DFT results

formula & space group & system & experiment & method & remark & result \\
\hline
YScInN$_3$ & P3m1 & - & - & DFT (PBE) & - & cell length a 3.357 angstrom; c-axis lattice parameter 8.045 angstrom; mass density 6.149 g/cm³; average nearest-neighbour interatomic distance 2.332 angstrom \\
Fe$_5$NiO$_8$ & R-3m & - & - & DFT (PBE) & not the ground state & cell length a 5.960 angstrom; c-axis lattice parameter 14.67 angstrom; mass density 5.144 g/cm³; average nearest-neighbour interatomic distance 1.961 angstrom \\
Mo$_6$C$_5$ & C2/m & ε_[100] = +2%, uniaxial & - & DFT (PBEsol) & - & cell length a 5.411 angstrom; b lattice parameter 9.184 angstrom; c-axis lattice parameter 5.245 angstrom; mass density 8.612 g/cm³; average nearest-neighbour interatomic distance 2.067 angstrom; min. C–1NN distance 1.996 angstrom \\
ScInN$_2$ & R-3m & - & - & DFT-LDA & - & cell length a 3.227 angstrom; c-axis lattice parameter 15.43 angstrom; mass density 6.724 g/cm³; average nearest-neighbour interatomic distance 2.246 angstrom; shortest In–X distance (X any atom) 2.302 angstrom \\
In8N7As & Cm & +1% biaxial strain in the (100) plane & - & DFT (PBE) & - & cell length a 24.70 angstrom; b lattice parameter 3.665 angstrom; c-axis lattice parameter 6.467 angstrom; mass density 6.412 g/cm³; average nearest-neighbour interatomic distance 2.219 angstrom; min. As–1NN distance 2.534 angstrom \\
HfSnSe$_4$ & - & free-standing 2D crystal, uniaxially strained by -2% along a shortest lattice vector & - & DFT (PBE) & - & cell length a 3.678 angstrom; b lattice parameter 6.804 angstrom; average nearest-neighbour interatomic distance 2.694 angstrom; thickness t measured between outermost atomic centres 3.219 angstrom; min. Se–1NN distance 2.676 angstrom; maximum distance from Se to its first-shell neighbors 2.817 angstrom \\
TaSi$_3$C$_2$Ge$_2$ & Pm & ε_[100] = -0.8%, uniaxial & - & DFT (PBE) & - & cell length a 5.088 angstrom; b lattice parameter 3.002 angstrom; c-axis lattice parameter 7.636 angstrom; mass density 6.186 g/cm³; average nearest-neighbour interatomic distance 2.053 angstrom; min. C–1NN distance 1.806 angstrom \\
β-Y2Si2O7 & C2/m & +3% uniaxial strain along [001] & Y2Si2O7 (C2/m): a = 6.873, b = 8.97, c = 4.718 Å (298 K, on the paper's own axes); unstrained Y2Si2O7 (β, C2/m): density = 4.02 g/cm³ (theoretical (X-ray) density) & r2SCAN meta-GGA & - & cell length a 6.836 angstrom; b lattice parameter 8.880 angstrom; c-axis lattice parameter 4.877 angstrom; mass density 3.966 g/cm³; average nearest-neighbour interatomic distance 1.744 angstrom; min. O–1NN distance 1.628 angstrom \\